Within PET-OMat-S+D3(BJ) (machine-learned potential), pyrargyrite Ag3SbS3 (R3c) (+2.4% biaxial strain in the (0001) plane) is found to have a volume of 21.3 Å³ per atom. Experimentally, unstrained Ag3SbS3 (R3c) has a volume of 21.91 Å³/atom (diffraction).
Within DFT-PBE, Sn4Ge3C3 (Imm2) is found to have a volume of 20.9 Å³ per atom.
hexagonal mercury sulfide (P6₃mc) was studied in DFT (LDA), where its volume equals 24.8 Å³ per atom. When HgS (F-43m) is measured, the volume is 25.05 Å³/atom (diffraction).
Within DFT (LDA), monoclinic Ge₄S₃Se₅ (C2) ((001) plane strained biaxially by +1%) is found to have a volume of 24.6 Å³ per atom.
Within DFT-PBEsol, tetragonal MgN₂ (I4/mmm) is found to have a volume of 9.8 Å³ per atom.
Within DFT-PBEsol, ZnSiN2 (P3m1) (+1.5% biaxial strain in the (0001) plane) is found to have a volume of 10.7 Å³ per atom.
Ga4NP2As (Amm2) (at 8 GPa) was studied in DFT-PBEsol, where its volume equals 17.0 Å³ per atom.
wurtzite SiGe (P63mc) (-0.75% uniaxial strain along [1-100]) was studied in GFN1-xTB (tight binding), where its volume equals 23.1 Å³ per atom.